In the lab, FeP (Pnma) shows a = 5.79 Å (oP8, on the paper's own axes) and a density of 6.07 g/cm³ (orthorhombic). With PBEsol, we obtain for MnP-type FeP (space group Pnma) (remark: not the ground state) a lattice parameter a of 5.096 angstrom, a length of lattice vector b of 3.007 angstrom, a unit-cell edge length c of 5.699 angstrom, a density ρ of 6.603 g/cm³, a mean nearest-neighbour distance of 2.202 angstrom and a minimum first-shell distance around Fe of 2.202 angstrom.
With PBE, we obtain for Ni3PSn2Cl (space group R3m, #160) (+2% uniaxial deformation along [11-20]) a density of states N(E) averaged over approximately E_F ± 0.2 eV of 0.489 states/eV per atom, a strain energy per atom of 1.374 meV atom⁻¹ and a longitudinal stress in uniaxial tension (+) or compression (−) of 1.348 GPa.
With optB88-vdW, we obtain for HfSe2 (space group Pa-3, #205) a formation enthalpy of -1.09 eV/atom.
Calculations on Pb2Se2VO8Cl (space group P21, #4) (under 6 GPa pressure) with PBEsol yield an effective mass of electrons of 1.98 mₑ.
In the lab, Fe0.6Ni0.4 (alloy, Fm-3m) shows a saturation moment per atom of 1.8 μB (experimental value quoted from Swartzendruber et al.). With r²SCAN, we obtain for Fe3Ni2 (space group C2/m, #12) a net magnetic moment μ of 1.92 μ_B/atom.
Calculations on CaZn2N2 (space group P2/m) with r²SCAN yield a density ρ of 4.893 g/cm³, a mean nearest-neighbour distance of 2.051 angstrom, a lattice parameter a of 3.721 angstrom, a length of lattice vector b of 3.305 angstrom, a unit-cell edge length c of 5.662 angstrom and a β angle of the conventional unit cell of 104.3 deg.
With LDA, we obtain for ZrGeO4 (space group P21, #4) a formation enthalpy of -2.88 eV/atom.
With PET-OMat-S (machine-learned potential), we obtain for Co5Cu3 (space group P-6m2) a formation enthalpy of 0.04 eV/atom.
With r²SCAN, we obtain for AgCrMo3O8 (space group Cm, #8) a net magnetic moment μ of 0.69 μ_B/atom.
Calculations on GeSiCSn (space group Pmn21, #31) (-1% uniaxial deformation along [001]) with LDA yield an average volume per atom of 17.5 Å³ per atom.
Calculations on SiO2 (space group P6222, #180) ((11-20) plane strained biaxially by +3%) with PET-OMat-S (machine-learned potential) yield a strain energy per atom of 16.51 meV atom⁻¹ and a direction-averaged in-plane stress σ_ip (positive for tension) of 6.267 GPa.
With optB88-vdW, we obtain for IrSi2 (space group Fm-3m, #225) a lowest ω_opt(Γ) (< 0 if imaginary) of 242.7 cm-1.
Calculations on In3Ga5TeSe7 (space group Cm, #8) ((100) plane strained biaxially by +1.6%) with PBE+D4 yield a calculated E_g (direct) of 0.163 eV.
With PBE, we obtain for KYIn2Sb2 (space group Pmm2, #25) (under 3 GPa pressure) a density of states N(E) averaged over approximately E_F ± 0.2 eV of 0.297 states/eV per atom.
With PBE, we obtain for RbCuMnS2 (space group I-4m2) (-3% biaxial strain in the (001) plane) a max. atomic spin moment m_s of 4.083 μB, a strain energy per atom of 11.43 meV atom⁻¹ and a direction-averaged in-plane stress σ_ip (positive for tension) of -2.785 GPa.
With MACE-MPA-0 (machine-learned potential), we obtain for FeSi-type RuSi (space group P213, #198) a polycrystalline shear modulus in the Voigt-Reuss-Hill approximation of 115.6 GPa, a polycrystalline Young's modulus (Hill) of 289.6 GPa, an elastic stiffness coefficient c11 of 300.4 GPa, an elastic stiffness coefficient c12 of 142.5 GPa and an elastic stiffness coefficient c44 of 149.3 GPa.
In experiments on unstrained MnCr2S4 (spinel, Fd-3m), the saturation moment per atom is 0.181 μB (4.2 K, at 10 kOe). With PBEsol, we obtain for MnCr2S4 (space group C2/m, #12) (+1.2% uniaxial deformation along [010]) a net magnetic moment μ of 0.15 μ_B/atom.
In the lab, LiTaO3 (R3c) shows a band gap of 4.64 eV (optical absorption edge). With HSE06, we obtain for LiTaO3 (space group Cmcm) a calculated band gap of 5.26 eV.
Calculations on TlNaPb2I6 (space group P4/mmm) with PBEsol yield a formation enthalpy of -0.72 eV/atom.
With optB86b-vdW, we obtain for HfNbV2O8 (space group P2, #3) (↑↓↑↓ spin stacking of (001) planes) a max. atomic spin moment m_s of 1.412 μB.
With vdW-DF-cx, we obtain for Co2Ni (space group Cm, #8) (uniaxially strained by +3% along [001], zero transverse strain) a density of states N(E) averaged over approximately E_F ± 0.2 eV of 1.002 states/eV per atom, a spin polarisation of the electronic states near the Fermi level of -69.36 % and a max. atomic spin moment m_s of 1.644 μB.
Calculations on ordered Zr0.5Ti0.5N (space group C2/m, #12) with r²SCAN yield a lattice parameter a of 13.68 angstrom, a length of lattice vector b of 3.128 angstrom, a unit-cell edge length c of 6.256 angstrom, a density ρ of 6.393 g/cm³, a mean nearest-neighbour distance of 2.169 angstrom and a β angle of the conventional unit cell of 103.3 deg.
With LDA, we obtain for AsAlNP (space group R3m, #160) a polycrystalline shear modulus in the Voigt-Reuss-Hill approximation of 27.67 GPa, a polycrystalline Young's modulus (Hill) of 75.74 GPa, an elastic stiffness coefficient c11 of 140.4 GPa, an elastic stiffness coefficient c12 of 122.6 GPa, an elastic stiffness coefficient c13 of 42.60 GPa and an elastic stiffness coefficient c33 of 172.8 GPa.
With r2SCANh, we obtain for Sn2CO2 (space group I-4m2, #119) a calculated band gap of 1.19 eV.
Measurements on LaAg (Pm-3m) find a volume of 26.58 Å³/atom (diffraction). Calculations on LaAg (space group Pm-3m, #221) with LDA yield an average volume per atom of 25.5 Å³ per atom.
Calculations on AlB3P4 (space group P-43m, #215) with GW (G0W0@PBEsol) yield a calculated band gap of 1.50 eV.
Calculations on LaScCO (space group R3m, #160) with MACE-MPA-0 (machine-learned potential) yield an average volume per atom of 15.3 Å³ per atom.
As measured, Mn0.5Cr0.5O2 (alloy, orthorhombically distorted rutile, CaCl2 type, Pnnm) has a saturation moment per atom of 0.107 μB. Calculations on CrMnO4 (space group P21/m, #11) with PBEsol yield a net magnetic moment μ of 0.83 μ_B/atom.
When Sc (P63/mmc) is measured, the transverse speed of sound is 3.07 km/s. When Sc (α, P63/mmc) is measured, the Debye temperature is 345.3 K (0 K, calorimetric). Calculations on Sc (space group P6/mmm) with PBE yield a polycrystalline transverse sound velocity of 2.995 km s⁻¹ and a Debye temperature (elastic) of 342.2 K.
Calculations on Pd2Ni5Au3B2 (space group F-43m, #216) with PBE yield a lattice parameter a of 10.68 angstrom.
With MACE-MPA-0 (machine-learned potential), we obtain for Ga6N5P (space group Cm, #8) ((001) plane strained biaxially by +1.5%) an average volume per atom of 13.3 Å³ per atom.
With PBEsol, we obtain for MgSnAs2 (space group R3m) an average volume per atom of 27.6 Å³ per atom.